When PbGe3 in R3m (on the lattice of SnGe3) is calculated with GGA-PBE, the computed band gap is 0.00 eV.
When CdI2-type HfS$_{2}$ is calculated with GW (G0W0@PBEsol), the computed band gap is 1.73 eV. When it is measured, the band gap is 1.96 eV (n-type).
We ran r²SCAN0 on trigonal GaCu$_{2}$ScO$_{4}$ in #164 and found that its computed band gap is 3.52 eV.
When monoclinic WO$_{3}$ in #14 ((100) in-plane biaxial strain of +1.2%) is calculated with GGA-PBEsol, the computed band gap is 1.33 eV. Experiment gives WO3 (P21/c) a band gap of 2.8 eV (n-type).
We ran GGA-PBE on tetragonal TaAlSr$_{2}$O$_{6}$ in #123 and found that its computed band gap is 1.13 eV.
When SnSi2 in P3m1 (-2.4% biaxial strain in the (0001) plane) is calculated with GGA-PBE, the computed band gap is 0.00 eV.
We ran optB86b-vdW on orthorhombic Mo$_{3}$WS$_{8}$ in #25 ((010)-plane biaxial strain: +3%, cell clamped out of plane) and found that its computed band gap is 0.45 eV.
We ran GGA-PBEsol on MnMoB2 in I41md, no. 109 and found that its computed band gap is 0.00 eV.
We ran HSE06@PBE on cubic NbZrBaKO$_{6}$ in #216 ((001) in-plane biaxial strain of -0.8%) and found that its computed band gap is 4.23 eV.
We ran GGA-PBEsol on monoclinic Mg$_{4}$CaBaP$_{4}$ in #10 ((100) in-plane biaxial strain of +1%) and found that its computed band gap is 1.09 eV.
We ran LDA on monoclinic GaCdSe$_{2}$Br in #10 and found that its computed band gap is 0.00 eV.
When tetragonal Mg$_{2}$GeZnO$_{4}$ in #99 (fixed Mg$_{2}$CdZnO$_{4}$ cell) is calculated with AM05, the computed band gap is 0.00 eV.
We ran GGA-PBE on monoclinic W$_{2}$GaCuO$_{8}$ in #3 ((100) in-plane biaxial strain of +0.75%) and found that its computed band gap is 0.54 eV.
When NaBiHf2O6 in P4mm is calculated with GGA-PBE, the computed band gap is 2.76 eV.
We ran LDA on zinc-blende AlN (fixed GaN cell) and found that its computed band gap is 3.20 eV. In the lab, unstrained AlN (zinc blende, F-43m) shows a band gap of 5.34 eV (indirect).
When trigonal ZnPbNCl in #156 ((0001) in-plane biaxial strain of -3%) is calculated with HSE06@PBE, the computed band gap is 2.21 eV.
We ran GGA-PBE on B2NP in P-4m2 and found that its computed band gap is 0.48 eV.
We ran HSE06@PBE on trigonal Ga$_{4}$SeS$_{3}$ in #156 ([1$\bar{1}$00] axis strained uniaxially by +1.2%) and found that its computed band gap is 2.03 eV.
When zinc-blende SiGe in F-43m (+1.2% biaxial strain in the (110) plane) is calculated with SCAN, the computed band gap is 0.69 eV. In experiments on Si0.5Ge0.5 (alloy, amorphous), the optical gap is 1.45 eV (film, hydrogenated a-Si,Ge:H, about 50 at.% Ge, glow discharge, Tauc plot).
We ran HSE06@PBE on a two-dimensional crystal of GaTe (-0.75% equibiaxial in-plane strain) and found that its computed band gap is 2.08 eV.
When trigonal Al$_{2}$GaP$_{2}$As in #156 is calculated with HSE, the computed band gap is 2.13 eV.
When monoclinic CuAl$_{2}$ in #12 is calculated with WC, the computed band gap is 0.00 eV. As measured, CuAl2 (CuAl2 type, I4/mcm) has a band gap of 0 eV (a metal, no gap).
We ran GGA-PBE on rhombohedral Al$_{4}$AuPd in #166 (pressurized to 7.5 GPa) and found that its computed band gap is 0.00 eV.
When columbite TiO$_{2}$ is calculated with r²SCAN, the computed band gap is 3.01 eV. In experiments on TiO2 (Pbcn), the band gap is 3.18 eV (powder, nanostructure, valence-loss EELS and UV-VIS diffuse reflectance).